According to GGA-PBEsol, Cs3KAg2As2 [Pm, monoclinic] (remark: without LO-TO splitting) has a highest phonon wavenumber at q = 0 (without LO–TO splitting) of 222 cm-1.

At the HSE level, W3Si2 [P4/mbm, tetragonal] (in the Nb3Si2 lattice) shows a mean density of states in a window of roughly ±0.2 eV centred on E_F of 0.484 states/eV per atom, a G_Hill of 58.21 GPa, a Young's modulus E in the Hill approximation of 156.9 GPa, an elastic stiffness c11 of 237.6 GPa, an elastic stiffness c12 of 155.2 GPa and an elastic stiffness c13 of 142.9 GPa.

According to r²SCAN, cotunnite HfO2 [Pnma] (+2% uniaxial strain along [010]) has an a-axis lattice constant of 5.492 angstrom, a unit-cell parameter b of 3.366 angstrom, a c of 6.410 angstrom, a calculated density of 11.80 g/cm^3, an average nearest-neighbor distance of 2.118 angstrom and a min. Hf–1NN distance of 2.115 angstrom. Experimentally, unstrained HfO2 (tetragonal, P42/nmc) has a density of 10 g/cm³.

At the r²SCAN level, chalcopyrite CuInTe2 (under uniaxial strain of -0.75% in the [001] direction) shows a cell volume per atom of 30.3 Å3/atom. When unstrained CuInTe2 (I-42d) is measured, the volume is 29.33 Å³/atom (diffraction).

According to PBEsol+DMFT, MgZr4Co5 [P4/mmm] (on the lattice of MgTi4Co5) has a largest persistent d-electron local moment in the paramagnet of 0.283 μ_B, a largest instantaneous d-electron local moment of 1.431 μ_B and a quasiparticle mass enhancement of 1.338.

According to LDA, CoRu2Ag [P4/mmm, tetragonal] (in the CoRu2Cu lattice) (remark: doubtful) has a net magnetization of 0.14 μB/atom.

According to PET-OMat-S (machine-learned potential), La5YSe4 [I4/m] has a G_Hill of 18.10 GPa, a Young's modulus E in the Hill approximation of 48.52 GPa, an elastic stiffness c11 of 90.57 GPa, an elastic stiffness c12 of 30.68 GPa, an elastic stiffness c13 of 22.51 GPa and an elastic stiffness c33 of 125.0 GPa.

According to HSE06+D3(BJ), Mg2Al2S2Se3 [P-3m1, trigonal] (remark: doubtful: it includes the strain energy of another functional's geometry) has an E_f of -1.33 eV atom⁻¹.

At the vdW-DF-cx level, VSn [I4/mmm] shows a mean density of states in a window of roughly ±0.2 eV centred on E_F of 0.835 states/eV per atom and a Fermi-surface average of v_F of 2.890 10⁵ m/s.

At the PET-OMat-S (machine-learned potential) level, Ca3Ni2O5 [Cmmm, orthorhombic] (remark: without LO-TO splitting) shows a highest phonon wavenumber at q = 0 (without LO–TO splitting) of 607 cm-1.

At the GGA-PBEsol level, TiFeAs [P-62m] shows a mean density of states in a window of roughly ±0.2 eV centred on E_F of 0.849 states/eV per atom.

At the HSE level, RaSnCl6 [R-3] shows a computed electronic band gap of 4.06 eV.